First-principles data

* C26H36N4O6 [P-1]: r²SCAN+rVV10 electron effective mass m* 5.70 m₀
* LaRh2Pt [R-3m]: DFT (r2SCAN) elastic modulus c11 254 GPa, elastic modulus c12 140 GPa, elastic modulus c13 105 GPa, elastic modulus c33 272 GPa, elastic modulus c44 55.8 GPa, elastic modulus c14 15.9 GPa
* SbICl4 [P1]: r²SCAN + SOC SOC-induced valence-band spin splitting 67 meV, magnitude of the conduction-band spin splitting 95 meV, CB spin-splitting coefficient α 1.8 eV Å
* KIn2GaBr4 [P2/m]: r²SCAN+rVV10 absolute value of eQV_zz/h at the gallium nucleus 0.728 MHz, frequency of the uppermost Ga NQR line 0.375 MHz
* orthorhombic perovskite SRO: DFT (r2SCAN) average volume per atom 12 Å³/atom; vs lab value: volume = 12.08 Å³/atom (diffraction)
* RbLaTe4 [P4/nbm]: r²SCAN+rVV10 minimum Te–Te interatomic distance 2.79 Å, distance between the nearest lanthanum and tellurium atoms 3.33 Å, distance between the nearest rubidium and tellurium atoms 3.75 Å
* CoP2O7 [P-1]: r²SCAN+U ⟨q_Bader⟩(Co) 1.83 e, ⟨q_Bader⟩(P) 3.88 e, ⟨q_Bader⟩(O) -1.37 e
* TaV2W2 [R-3m]: DFT (r2SCAN) reflectivity (450 nm) 54 %, reflectivity (550 nm) 58 %, reflectivity (633 nm) 59 %, reflectivity (650 nm) 59 %
* PtS4F [P-1]: r²SCAN+rVV10 elastic modulus c44 6.3 GPa, elastic modulus c55 2.5 GPa, elastic modulus c66 43.7 GPa, elastic modulus c14 -2.0 GPa, elastic modulus c15 -0.6 GPa, elastic modulus c16 -2.4 GPa
* CaHf2Ir3 [P4/mmm]: DFT (r2SCAN) main component Vzz of the EFG tensor at Ca -2.93 ×10²¹ V/m², EFG asymmetry (Ca) 0.00, absolute value of eQV_zz/h at the calcium nucleus 2.89 MHz, frequency of the uppermost Ca NQR line 0.620 MHz, main component Vzz of the EFG tensor at Hf 0.54 ×10²¹ V/m², EFG asymmetry (Hf) 0.00
* Ti3Ni2Au3 [P-62m]: DFT (r2SCAN) CIELAB lightness L* 79, CIELAB a* (+ red, − green) 0.00, b* 2, CIELAB chroma C* 2
* NaClO2 [C2/c]: DFT (r2SCAN) elastic modulus c11 86.4 GPa, elastic modulus c12 19.2 GPa, elastic modulus c13 21.2 GPa, elastic modulus c22 42.5 GPa, elastic modulus c23 6.7 GPa, elastic modulus c33 52.4 GPa